DFT results

| formula | space group | system | theory | remark | calculated minimum direct band gap [eV] | measured |
|---|---|---|---|---|---|---|
| Zn3SnTe4 | #215 | - | HSE | doubtful | 1.329 | - |
| NbSrNO2 | #108 | uniaxial [110] strain of -1% | EV93 | - | 1.827 | unstrained NbSrNO2 (perovskite, I4/mcm): band gap 1.8 eV (powder, UV-vis diffuse reflectance spectroscopy) |
| LaClBrI | #160 | - | LDA | - | 2.366 | - |
| CdGa4P4Se | R3m | +3.6% shear strain between [1-100] and [11-20] | GGA-PBEsol | - | 1.071 | - |